Computed values

formula & space group & case & method & remark & calculated energy band gap [eV] & experimental value \\
\hline
LaScIn$_2$O$_6$ & No. 148 & under uniaxial strain of +0.8% in the [11$\bar{2}$0] direction & PBEsol0 & - & 5.01 & - \\
RuLaBa$_2$O$_6$ & R$\bar{3}$, no. 148 & - & evGW0@r2SCAN & not the ground state & 2.11 & - \\
Ta$_2$CN & No. 156 & (0001) in-plane biaxial strain of -1% & r2SCAN & - & 0.00 & - \\
Lu$_2$Mg & No. 194 & - & optB88-vdW & - & 0.00 & - \\
ordered Hf$_{0.5}$Zr$_{0.5}$GeO$_4$ & No. 119 & (100) in-plane biaxial strain of +0.8% & r2SCAN+D3(BJ) & - & 4.98 & - \\
W$_3$S$_2$Se$_4$ & No. 156 & in the unit cell of Pt$_3$S$_2$Se$_4$ & HLE17 & - & 0.00 & - \\
orthorhombic CsPbBr$_3$ & No. 62 & - & HSE06 & - & 3.71 & - \\
TiMoC & No. 166 & in the unit cell of TiNbC & HISS & - & 0.00 & - \\
ordered Al$_{0.75}$In$_{0.25}$P$_{0.25}$As$_{0.25}$Sb$_{0.5}$ & No. 38 & in the unit cell of Al$_3$GaPAsSb$_2$ & r2SCAN & - & 0.94 & - \\
CoP & No. 109 & - & PBEsol & - & 0.00 & - \\
HfVBr$_6$ & No. 162 & - & optPBE-vdW & - & 0.77 & - \\
Ta$_3$Cu & No. 223 & - & TM & - & 0.00 & - \\
BaNiF$_6$ & No. 166 & - & HSE06 & - & 3.89 & - \\
CaIr2SiP & I4mm & on the lattice of CaCo2SiP & HISS & - & 0.00 & - \\
t-LaNbO$_4$ & - & under uniaxial strain of +3% in the [001] direction & HISS+SOC & - & 6.58 & unstrained LaNbO4 (monoclinic fergusonite, C2/c): band gap 4.35 eV (powder, UV-vis diffuse reflectance) \\
Ga$_2$TeS$_4$ & No. 12 & - & HSE06+D3 & - & 2.33 & - \\
zinc-blende MgSe & No. 216 & P = 1.5 GPa & HSE06 & - & 3.79 & MgSe (zinc blende, F-43m) at ambient pressure: band gap 4.05 eV (300 K) \\
In$_4$GaN$_2$Sb$_3$ & No. 160 & - & PBEsol & - & 0.00 & - \\
Y$_4$ZnAl$_3$ & No. 123 & - & PBEsol & - & 0.00 & - \\
TiS$_3$ & No. 63 & (010) in-plane biaxial strain of -1.5% & r2SCAN+D3(BJ) & - & 0.36 & unstrained TiS3 (P21/m): band gap 1.3 eV \\
Cs2Cd2BrCl5 & Cm & on the lattice of Cs2Pb2BrCl5 & LDA & - & 2.12 & - \\
Zn3InAlSeS5 & R3 & - & optB88-vdW & - & 1.57 & - \\
PtPdCd & No. 12 & - & PBEsol & - & 0.00 & - \\
KNa$_2$ZnH$_5$ & No. 71 & (001) in-plane biaxial strain of -1.5% & B3PW91 & - & 2.33 & - \\